Simulation summary

Formula, Symmetry, experiment, Theory, V/N [Å³/atom]
LaRuAsO, P4/nmm, -, DFT (LDA), 17.3
KSiH3, P2_1/m, KSiH3 (Pnma): volume = 16.26 Å³/atom (diffraction), DFT (r2SCAN), 16.0